Calculated properties

InSe (R3m, no. 160), ultrathin sheet, 2-layer stack | PBE+D3 | E_vac − E_CBM 4.54 eV; vs measured: InSe (layered, R3m): electron affinity 4.45 eV (few layers)
CdO (F-43m) | RPBE (remark: doubtful: it includes the strain energy of another functional's geometry) | E_form -0.88 eV/atom; vs measured: CdO (monteponite, Fm-3m): formation enthalpy -61.7 kcal/mol (298 K)
NiAl, (110) thin film, roughly 14 angstroms thick | DFT-PBEsol | lattice parameter a 2.862 Å | b 4.047 Å | ⟨d_NN⟩ 2.451 Å | out-of-plane distance between the outermost atoms 12.32 Å
KSbP₂S₇ (C2, no. 5), neutral antimony on the sulfur site (site 1 of 4), 33-atom host supercell | AM05 | theoretical largest gap near E_F 1.489 eV | theoretical energy of the lowest unoccupied state relative to the highest occupied state 0.548 eV
zinc-blende ZnS (F-43m), (110) surface, 9.6 Å film | DFT-PBE | theoretical band gap 2.34 eV; vs measured: bulk ZnS (β, F-43m): band gap 3.66 eV
SnGeSTe (R3m, no. 160), (112̄0) slab, film thickness 6.2 Å | HSE06@PBE | theoretical band gap 0.77 eV
LaPd2Sb2 (P4/nmm), (100) surface, 4.6 Å film | AM05 | work function 4.09 eV
1T-TiSe2 (P-3m1), Bi substituting for Ti, 1 in 9 | PBE+D3(BJ) | N(E) within ~0.4 eV of E_F 0.353 states/eV per atom